DFT results

With DD-r²SCANH with spin-orbit coupling, we obtain for TlNbB2O6 in Pna2_1, #33 an excess of the least direct gap over the band gap by DD-r2SCANH of 0.06 eV.
With r²SCAN+DMFT at 600 K with a fixed double counting, we obtain for MnFe7 in Pmmm, #47 a resistivity's change with a tenth of the assumed scattering rate of 9 %, a paramagnet's power factor at 600 K by DMFT of 0.0 μW/(cm K²) and a paramagnet's electronic thermal conductivity at 600 K by DMFT of 18.1 W/(m K).
With DFT (r2SCAN), we obtain for TiCrAs2 in Pmma, #51 a largest atomic moment of 3.08 μB, a magnetisation of 0.52 T, a size of the spin polarisation at Fermi level of 23 % and a lead of parallel spins over the best other order of 11 meV per magnetic atom.
With DFT (r2SCAN), we obtain for Gd3Ni6Al2 in Im-3m, #229 a volume of 16.1 Å³/atom. In experiments on it, the volume is 16.43 Å³/atom (diffraction).